DFT results

At the DFT-LDA level, In₂Se [P3̄m1] (-1% biaxial strain in the (11-20) plane) shows a density of states within about 0.2 eV of the Fermi level of 0.299 states/eV per atom, a mean Fermi velocity of 8.973 10⁵ m/s, an energy relative to the unstrained cell of 1.331 meV/atom and a mean in-plane stress, positive in tension of -0.880 GPa. At the optB88-vdW level, PdSe2 [P21/c] (remark: without LO-TO splitting) shows a highest zone-center phonon frequency of 231 cm-1. Measurements on PdSe2 (orthorhombic puckered pentagonal layered, Pbca) find a highest zone-centre phonon of 271.5 cm⁻¹ (300 K, Raman). According to PET-OMat-S (machine-learned potential), Ir₃RhCu [Cm] has a shear modulus (Hill average) of 130.6 GPa, a Young's modulus (Hill average) of 336.9 GPa, a highest zone-centre vibration of the computed cell of 212.1 cm⁻¹, a Poisson's ratio (Hill average) of 0.290, a longitudinal speed of sound in a polycrystal of 4.992 km/s and a transverse speed of sound in a polycrystal of 2.716 km/s. According to DFT-LDA, Si₂TeS₃ [C2] has a formation energy of -0.5 eV/atom. According to GAM, Zr2FeRh [P4/mmm] has a density of states within about 0.2 eV of the Fermi level of 0.924 states/eV per atom, a mean Fermi velocity of 3.055 10⁵ m/s, a spin polarisation near the Fermi level of 2.39 % and a largest spin moment on one atom of 2.191 μB. At the r2SCAN meta-GGA level, AlGa₃O₆ [Cm] shows a shear modulus (Hill average) of 86.33 GPa, a Young's modulus (Hill average) of 224.4 GPa, a highest zone-centre vibration of the computed cell of 785.1 cm⁻¹, an energy of mixing from Ga2O3 and Al2O3 in the C2/m structure of 12.40 meV/atom, a Poisson's ratio (Hill average) of 0.300 and a longitudinal speed of sound in a polycrystal of 7.521 km/s. According to MACE-MPA-0 (machine-learned potential), TiCo3B [Pm-3m] has a formation energy of -0.3 eV/atom. According to r2SCAN meta-GGA, NiCuTe [F4̄3m] (at 15 GPa) has a volume of 15 Å³/atom. According to r2SCAN meta-GGA, Cs₂LiAlF₆ [P3̄m1] has a lowest optical phonon at the zone centre (negative if imaginary) of 48.81 cm⁻¹, a mean electronic relative permittivity of 2.115, a long-wavelength refractive index (mean over directions) of 1.454 and a birefringence (extraordinary less ordinary index) of -0.014. According to DFT (PBEsol), WRh₂Al [P4/mmm] has a density of states within about 0.2 eV of the Fermi level of 0.306 states/eV per atom, a mean Fermi velocity of 6.065 10⁵ m/s, a shear modulus (Hill average) of 148.9 GPa, a Young's modulus (Hill average) of 375.8 GPa, an elastic constant C11 of 509.2 GPa and an elastic constant C12 of 109.0 GPa. At the DFT (PBEsol) level, PtZn₂Al [P6₃/mmc] shows an elastic constant C33 of 189.1 GPa, an elastic constant C44 of 39.24 GPa, a Poisson's ratio (Hill average) of 0.343, a longitudinal speed of sound in a polycrystal of 4.574 km/s, a transverse speed of sound in a polycrystal of 2.237 km/s and an elastic Debye temperature of 301.5 K. According to r²SCAN+rVV10, HfMoTi₂S₈ [P3m1] has a lowest optical phonon at the zone centre (negative if imaginary) of 22.88 cm⁻¹.